Sr2Pt3CdSb4 [P-4m2]
functional: HISS+SOC
near-Fermi-level density of states (DOS, window half-width ≈ 0.2 eV): 0.213 states/eV per atom

WPd6Ga [No. 123], (100) plane strained biaxially by +2%, remaining dimensions unchanged
functional: r2SCAN
near-Fermi-level density of states (DOS, window half-width ≈ 0.2 eV): 0.683 states/eV per atom
total energy per atom referenced to zero strain: 15.15 meV per atom
average in-plane stress (σxx + σyy)/2 (tensile > 0): 7.760 GPa

Sc2CrNi9 [No. 123], +1.5% axial strain in the [001] direction
functional: PBEsol+DMFT
largest lasting magnetic moment of any d shell in the paramagnetic regime: 1.679 μ_B
largest instantaneous d-shell magnetic moment: 2.618 μ_B
m*/m_band: 2.333

Ca5Bi2O2 [No. 123]
functional: SevenNet-0 (machine-learned potential)
bulk modulus: 49 GPa

gallium(III) chloride [No. 2], at 8 gigapascals
functional: LDA
calculated smallest direct gap: 2.547 eV

Sc3O [P63/mcm]
functional: r2SCAN
remark: without LO-TO splitting
highest phonon wavenumber at q = 0 (without LO–TO splitting): 550 cm^-1

Y2Co2In [No. 127]
functional: HSE06
remark: doubtful
near-Fermi-level density of states (DOS, window half-width ≈ 0.2 eV): 0.492 states/eV per atom
spin polarisation in the vicinity of the Fermi level: -5.80 %
maximum site-projected spin moment: 1.658 μ_B

HP3-silicon disulfide, at 6 gigapascals
functional: r2SCAN
average electron effective mass: 0.40 m_0

nitrogen [No. 63], at 1.5 gigapascals
functional: GW (G₀W₀@HSE06)
calculated E_gap: 13.36 eV
experimental value: N2 (Pa-3): optical gap = 8.5 eV (film, 6 K, VUV absorption)

Ge4SnS4Te [R3m]
functional: PBEsol
atomic volume: 21.5 Å³ per atom

Ti5Ni3 [No. 123]
functional: EAM (force field)
atomic volume: 15.1 Å³ per atom

CeAuOS [No. 67], [010], [001] shear strain component = +1.8%
functional: PBEsol
remark: doubtful
near-Fermi-level density of states (DOS, window half-width ≈ 0.2 eV): 1.738 states/eV per atom

mercury chromite [No. 141], (100) plane strained biaxially by -3%, remaining dimensions unchanged
functional: HSE06
calculated smallest direct gap: 3.390 eV
maximum site-projected spin moment: 2.432 μ_B
total energy per atom referenced to zero strain: 28.45 meV per atom
average in-plane stress (σxx + σyy)/2 (tensile > 0): -13.82 GPa
experimental value: HgCr2O4 (Fd-3m): ordered moment = 1.74 μB (for Cr, assuming a single magnetic phase, at a low temperature, by neutron diffraction, on a polycrystal)

K2SrBe2F8 [No. 166]
functional: r2SCAN
atomic volume: 13.1 Å³ per atom

Ir2CuAl [No. 123]
functional: vdW-DF-C09
remark: without LO-TO splitting
highest phonon wavenumber at q = 0 (without LO–TO splitting): 334 cm^-1

KIrS2 [No. 164]
functional: WC
hole eff. mass (directional harmonic avg.): 0.928 m_0

C7H5Br2NO2 [No. 2]
functional: HSE06+D3
cell parameter a: 4.451 Å
cell parameter along the b axis: 8.663 Å
unit-cell parameter c: 11.84 Å
crystal density: 2.284 g cm⁻³
mean nearest-neighbour distance: 1.235 Å
shortest N–neighbor distance in the first coordination shell: 1.278 Å
experimental value: a = 4.259, b = 8.674, c = 12.083 Å (single crystal, 293 K, single-crystal X-ray diffraction, on the paper's own axes)

chalcopyrite copper gallium telluride, +1% strain along [110], no Poisson relaxation
functional: GLLB-SC
calculated smallest direct gap: 0.891 eV
experimental value: unstrained CuGaTe2 (chalcopyrite, I-42d): band gap = 1.24 eV

BaMgCu2P2 [No. 164]
functional: HSE06
calculated E_gap: 0.00 eV

Ni7Al [No. 225]
functional: PBEsol+SOC
calculated E_gap: 0.00 eV

Mo3WSe8 [No. 187]
functional: r²SCAN+D3(BJ)
atomic volume: 20.6 Å³ per atom

beta-silver gallium oxide
functional: HSE06
calculated E_gap: 1.83 eV
experimental value: band gap = 2.1 eV (β)

Ca2AlBiO6 [No. 87]
functional: MS2
average electron effective mass: 0.38 m_0

CsTcCl6 [No. 166]
functional: PBEsol
ΔEf: -1.02 eV/atom